DFT results

[DFT-PBE] FeNi2 (space group I4/mmm): cell parameter a = 2.514 Å, cell parameter along the c axis = 10.59 Å, mass density = 8.598 g/cc, average nearest-neighbor distance = 2.503 Å, shortest interatomic distance = 2.503 Å; vs measured: FeNi2 (awaruite, Pm-3m): density = 8.1 g/cm³ (natural mineral, specific gravity, minor Co, S and SiO2)
[DFT (r2SCAN)] Co3S4 (space group I41/amd), aluminum at the cobalt position (AlCo) (6-fold site), 1-in-12 replacement: cell parameter a = 6.607 Å, cell parameter along the c axis = 9.269 Å, mean distance between the dopant and its 6 nearest neighbours = 2.356 Å, relative change in volume per atom = 2.180 %
[DFT-PBEsol] TaNbCN (space group R-3m): cell parameter a = 3.128 Å, cell parameter along the c axis = 30.68 Å, mass density = 11.49 g/cc, average nearest-neighbor distance = 2.184 Å, shortest interatomic distance = 2.148 Å
[DFT-PBE] Si2CGe (space group Pmc21): cell parameter a = 3.455 Å, cell length b = 6.147 Å, cell parameter along the c axis = 5.753 Å, mass density = 3.827 g/cc, average nearest-neighbor distance = 2.046 Å, shortest interatomic distance = 1.922 Å
[DFT-PBEsol] Na2Be3S4 (space group P-6m2): cell parameter a = 6.959 Å, cell parameter along the c axis = 4.278 Å
[DFT (r2SCAN)] In2GaSb3 (space group Pm): cell parameter a = 7.870 Å, cell length b = 4.536 Å, cell parameter along the c axis = 11.12 Å, mass density = 5.560 g/cc, average nearest-neighbor distance = 2.738 Å, conventional-cell β = 90.12 °
[DFT (r2SCAN)] HfZrSi2O8 (space group P-4m2), nitrogen at the oxygen position (NO) (site 1 of 4), N doping level: 12.5%: cell parameter a = 3.723 Å, cell parameter along the c axis = 9.905 Å, mean distance between the dopant and its 2 nearest neighbours = 1.885 Å, relative change in volume per atom = 1.302 %
[PBE+D3(BJ)] CrAlO2Cl2 (space group Pmm2), nitrogen at the oxygen position (NO) (site 2 of 2), N doping level: 12.5%: cell parameter a = 3.164 Å, cell length b = 3.778 Å, cell parameter along the c axis = 7.804 Å, mean distance between the dopant and its 4 nearest neighbours = 1.940 Å, relative change in volume per atom = -0.015 %
[DFT-PBE] CoBi3 (space group Pnma), indium at the bismuth position (InBi) (site 3 of 3), In doping level: 4.17%: cell parameter a = 8.890 Å, cell length b = 4.096 Å, cell parameter along the c axis = 11.76 Å, ⟨dNN⟩ at the dopant site = 2.795 Å, relative change in volume per atom = -0.760 %
[DFT-PBE] TiN, thin film exposing the (110) face, thickness ≈ 8 Å: cell parameter a = 3.005 Å, cell length b = 4.249 Å, average nearest-neighbor distance = 2.026 Å, thickness d from the bottommost to the topmost atom = 5.926 Å
[DFT-PBE] SrNi2Ge2 (space group I4/mmm): cell parameter a = 4.200 Å, cell parameter along the c axis = 10.35 Å, mass density = 6.373 g/cc, average nearest-neighbor distance = 2.568 Å, shortest interatomic distance = 2.382 Å; vs measured: a = 4.181, c = 10.251 Å (powder XRD)
[DFT (r2SCAN)] Ta2O5 (space group C2/m): cell parameter a = 8.440 Å, cell length b = 6.802 Å, cell parameter along the c axis = 5.553 Å, conventional-cell β = 129.8 °
[DFT-PBE] GaAlO3 (space group Cm): cell parameter a = 12.22 Å, cell length b = 3.011 Å, cell parameter along the c axis = 5.772 Å, conventional-cell β = 103.8 °
[DFT-PBEsol] In3Al2P5 (space group Cm): cell parameter a = 6.989 Å, cell length b = 4.047 Å, cell parameter along the c axis = 16.66 Å, mass density = 3.937 g/cc, average nearest-neighbor distance = 2.442 Å, average distance between In and its 4 nearest neighbours = 2.515 Å
[DFT-PBE] PdPtGe (space group P1): cell parameter a = 3.536 Å, cell length b = 6.742 Å, cell parameter along the c axis = 6.781 Å
[DFT-PBEsol] cotunnite (PbCl2), indium at the lead position (InPb), 1-in-8 replacement: cell parameter a = 7.594 Å, cell length b = 4.444 Å, cell parameter along the c axis = 9.015 Å, mean distance between the dopant and its 7 nearest neighbours = 2.882 Å, relative change in volume per atom = -0.802 %